{"formula": "SbTeI", "sg": "C2/m", "case": "on the r2SCAN+rVV10 structure", "xc": "G0W0 from r2SCAN", "calculated electronic band gap [eV]": 1.40, "experiment": "SbTeI (phase not stated): optical gap 1.25 eV (along c, light polarised E parallel to c)"}
{"formula": "8H hexagonal perovskite LiBa₄Ta₃O₁₂", "xc": "BLYP", "unit-cell edge length a [Å]": 5.907, "unit cell dimension c [Å]": 19.535, "experiment": "a = 5.802, c = 19.085 Å (8H perovskite)"}
{"formula": "BaCu₂GeS₄", "sg": "No. 152", "case": "on the r2SCAN structure", "xc": "mBJ", "calculated smallest direct gap [eV]": 1.84, "experiment": "band gap 2.47 eV (powder)"}
{"formula": "Yb₂Ni₁₂P₇", "sg": "No. 174", "xc": "RPBE", "E_f [eV atom⁻¹]": -0.68}
{"formula": "orthorhombic PbHfO₃", "sg": "No. 55", "xc": "rVV10", "calculated electronic band gap [eV]": 2.45, "experiment": "band gap 3.4 eV (perovskite, optical measurement)"}
{"formula": "K₃Ta₂AsSe₁₁", "sg": "No. 9", "xc": "DFT-r2SCAN", "crystal cohesive energy [eV atom⁻¹]": 3.74}
{"formula": "BaPd(IO₃)₄", "sg": "No. 1", "xc": "DFT-HSE06", "cell volume per atom [Å3/atom]": 17.5, "experiment": "volume 16.60 Å³/atom (293 K, diffraction)"}
{"formula": "layered perovskite Sr₂RuO₄", "sg": "No. 139", "xc": "DFT (LDA)", "spin magnetic moment μS on the ruthenium atom [Bohr magnetons]": 0.00}